Simulation summary

FePtNi (space group #44) was studied in BLYP, where its average volume per atom equals 14 Å^3/atom. scandium orthotantalate (ScTaO₄) (space group #4) (biaxially strained by +4.5% in the (100) plane) was studied in PBEsol, where its calculated min. direct gap equals 3.127 eV. caesium iodide (CsI) (space group #225) was studied in WC (remark: without LO-TO splitting), where its top zone-centre optical mode equals 60 cm⁻¹. Experiment gives CsI (Pm-3m) a highest zone-centre phonon of 63.7 cm⁻¹ (give or take 1.7). Within GFN1-xTB (tight binding), SnSi₇ (space group #215) (+1.5% [110] uniaxial strain) is found to have a lowest ω_opt(Γ) (< 0 if imaginary) of 70.10 cm⁻¹. Within LAK, Ni₃Zn₃GaSb (space group #38) (biaxially strained by +1.2% in the (001) plane) is found to have an average DOS within approximately ±0.2 eV of the Fermi level of 0.378 states/eV per atom. Ga₃P₂As (space group #44) was studied in HSE06, where its calculated min. direct gap equals 2.388 eV. Within WC, CaMg₂Sb₂ (space group #164) (biaxially strained by +1.5% in the (0001) plane) is found to have an E_strained − E_unstrained of 3.210 meV/atom and an average of the two in-plane principal stresses (tension taken as positive) of 1.379 GPa. SrAg₄CTe (space group #160) was studied in AM05, where its average volume per atom equals 20 Å^3/atom.